DFT results

PBEsol predicts that ordered W0.6Mo0.4 (I4/mmm) has a lattice constant a of 3.146 Å and a lattice constant c of 15.71 Å.

rev-vdW-DF2 predicts that Hf2VS3Te3 (Cm) (remark: doubtful) has a lattice constant a of 18.84 Å, a lattice constant b of 3.621 Å, a lattice constant c of 6.333 Å, a density of 6.818 g/cm³, a mean distance to the nearest neighbour of 2.566 Å and a β of the conventional cell of 90.06 °.

rVV10 predicts that I substituting for Te (site 3 of 3) in BiTe (P-3m1) (1 in 18) has a lattice constant a of 4.556 Å, a lattice constant c of 24.33 Å, a mean distance from the doped site to its 3 nearest neighbours of 3.336 Å and a change in volume per atom of 0.952 %.

PBEsol gives Al substituting for Ge (site 1 of 5) in Si7Ge5N16 (P1) (1 in 5) a lattice constant a of 5.744 Å, a lattice constant b of 7.957 Å, a lattice constant c of 8.003 Å, a mean distance from the doped site to its 4 nearest neighbours of 1.859 Å and a change in volume per atom of 0.248 %.

PBE predicts that ordered Sn0.5Ge0.5O2 (Cmmm) has a lattice constant a of 6.526 Å, a lattice constant b of 6.642 Å, a lattice constant c of 3.082 Å, a density of 6.347 g/cm³, a mean distance to the nearest neighbour of 1.951 Å and a shortest distance between two atoms of 1.911 Å.

PBE+D3(BJ) gives Sn4Re4AsS15 (P3m1) a lattice constant a of 6.821 Å and a lattice constant c of 11.65 Å.

r2SCAN gives Si_Al (next to 4 Cu and 4 Ir) in Ir-Co-Cu-Al compound IrCoCuAl3 (P4mm) (substituted fraction x = 1/12) a lattice constant a of 2.924 Å, a lattice constant c of 8.789 Å, a mean distance from the doped site to its 8 nearest neighbours of 2.514 Å and a change in volume per atom of -0.583 %.

PBEsol gives gamma-nickel a lattice constant a of 3.461 Å, a density of 9.402 g/cm³, a mean distance to the nearest neighbour of 2.447 Å and a shortest distance between two atoms of 2.447 Å. Experiment gives Ni (Fm-3m) a = 3.52 Å (fcc, 298 K) and a density of 8.9 g/cm³ (fibre).

r2SCAN predicts that LaRh3B2 (P6/mmm) has a lattice constant a of 5.477 Å, a lattice constant c of 3.151 Å, a density of 9.520 g/cm³, a mean distance to the nearest neighbour of 2.385 Å and a mean distance from La to its 20 nearest neighbours of 3.159 Å. In the lab, it shows a = 5.484, c = 3.139 Å (hexagonal kagome-layered structure, powder X-ray diffraction refinement).

PBEsol predicts that Ge substituting for As (site 6 of 6) in In3Ga2AlAs6 (P3m1) (1 in 18) has a lattice constant a of 4.162 Å, a lattice constant c of 20.37 Å, a mean distance from the doped site to its 4 nearest neighbours of 2.505 Å and a change in volume per atom of -0.171 %.

PBEsol predicts that O substituting for C in Nb3CN2 (P-6m2) (1 in 4) has a lattice constant a of 2.953 Å, a lattice constant c of 8.569 Å, a mean distance from the doped site to its 6 nearest neighbours of 2.243 Å and a change in volume per atom of -0.432 %.

PBEsol gives zinc manganese sulfide (ZnMn2S4) (I41/amd) a lattice constant a of 6.811 Å and a lattice constant c of 9.636 Å.